rock-salt EuTe by r2SCAN+D3 → bulk modulus 37 GPa [experiment: bulk modulus 40 GPa (high-pressure compression)]
MnWO4 (P2/c, No. 13) by BLYP, under hydrostatic pressure → bulk modulus 105 GPa [experiment: bulk modulus 131 GPa (single crystal, high-pressure single-crystal diffraction of Macavei and Schulz)]
cubic ZnS by DFT-PBE → bulk modulus 69 GPa [experiment: bulk modulus 77.1 GPa (cubic)]
NaCl-type HfC by RPBE → bulk modulus 225 GPa [experiment: bulk modulus 242 GPa (B1 NaCl, 298 K)]
Ta4AlC3 MAX phase by revPBE → bulk modulus 231 GPa [experiment: bulk modulus 261 GPa (powder, anvil cell compression)]
brucite Mg(OH)2 (P-3m1, No. 164) by AM05, Reuss's bound, as under hydrostatic pressure → bulk modulus 37 GPa [experiment: bulk modulus 39.6 GPa (brucite)]
Ag by r2SCAN+D4 → bulk modulus 110 GPa [experiment: bulk modulus 104 GPa (fcc)]
Fe3Al2Si3O12 (Ia-3d, No. 230) by B3LYP → bulk modulus 165 GPa [experiment: bulk modulus 178 GPa (almandine, adiabatic)]
LaRu4P12 (Im-3) by rev-vdW-DF2 → bulk modulus 166 GPa [experiment: bulk modulus 170 GPa (synchrotron powder XRD in diamond anvil cell to 10 GPa)]
LiI (Fm-3m, No. 225) by DFT (r2SCAN) → bulk modulus 20 GPa [experiment: bulk modulus 17.26 GPa (298 K, isothermal)]
YbAs (Fm-3m) by DFT-PBEsol → bulk modulus 65 GPa [experiment: bulk modulus 85 GPa (295 K, synchrotron powder X-ray diffraction under pressure)]
perovskite CaSnO3 by AM05 → bulk modulus 153 GPa [experiment: bulk modulus 162.6 GPa (single crystal, single-crystal X-ray diffraction under pressure)]
monoclinic Cu2GeS3 (Cc, No. 9) by optB88-vdW → bulk modulus 73 GPa
hexagonal HfB2 by RPBE → bulk modulus 239 GPa [experiment: bulk modulus 222 GPa]
cubic perovskite SrTiO3 by MS2 → bulk modulus 188 GPa [experiment: bulk modulus 174.1 GPa (perovskite, cubic, 298 K, adiabatic, from single-crystal elastic constants, ultrasonic pulse)]
Ge by DFT-PBEsol → bulk modulus 68 GPa [experiment: bulk modulus 77 GPa (experimental reference value)]
euclase (BeAlSiO4(OH)) by DFT (LDA) → bulk modulus 156 GPa [experiment: bulk modulus 159 GPa (euclase, single crystal, isothermal, pressure derivative assumed 4, static compression)]
Re2C (P63/mmc, No. 194) by optB88-vdW → bulk modulus 396 GPa [experiment: bulk modulus 405 GPa (powder XRD under compression)]
zinc-blende InAs (F-43m) by B3LYP → bulk modulus 49 GPa [experiment: bulk modulus 60 GPa (zincblende)]
CeCu2Si2 (I4/mmm, No. 139) by OFR2 → bulk modulus 124 GPa [experiment: bulk modulus 120 GPa]
Ni (Fm-3m) by BEEF-vdW → bulk modulus 182 GPa [experiment: bulk modulus 183 GPa (isothermal)]
thenardite-type Cd2SiO4 by PBE0, Reuss's bound, as under hydrostatic pressure → bulk modulus 116 GPa [experiment: bulk modulus 119.2 GPa (single crystal, 298 K, single-crystal X-ray diffraction in a diamond-anvil cell to 9.51 GPa)]
cyanospinel K2Cd(CN)4 by r2SCAN+rVV10 → bulk modulus 18 GPa
brownmillerite Ca2Fe2O5 by BEEF-vdW → bulk modulus 115 GPa
C15 ZrFe2 by r2SCAN+D3 → bulk modulus 139 GPa [experiment: bulk modulus 148.2 GPa (C15 Laves, polycrystal, corrected for porosity, ultrasonic pulse-echo)]
GaSb by PET-OMat, Reuss's bound at 300 K, on a structure that the potential relaxed and DFT didn't → bulk modulus 41 GPa [experiment: bulk modulus 57 GPa (zincblende)]
BaFeSi4O10 (P4/ncc) by DFT (LDA) → bulk modulus 94 GPa [experiment: bulk modulus 62 GPa (gillespite I (tetragonal), single crystal, isothermal, static compression)]
gamma′-Ni3Al (Pm-3m) by optB86b-vdW → bulk modulus 192 GPa [experiment: bulk modulus 173.9 GPa (single crystal)]
hexagonal HoMnO3 (P63cm, No. 185) by PBE+D3 → bulk modulus 162 GPa
half-Heusler TiNiSn by AM05 → bulk modulus 139 GPa [experiment: bulk modulus 124.9 GPa]
bixbyite Sc2O3 by SCAN → bulk modulus 185 GPa [experiment: bulk modulus 198 GPa (single crystal, equation of state)]
Gd3Ga5O12 garnet by RPBE → bulk modulus 137 GPa [experiment: bulk modulus 171.9 GPa (garnet, single crystal, 298 K, Hill average of single-crystal constants, adiabatic, ultrasonic pulse)]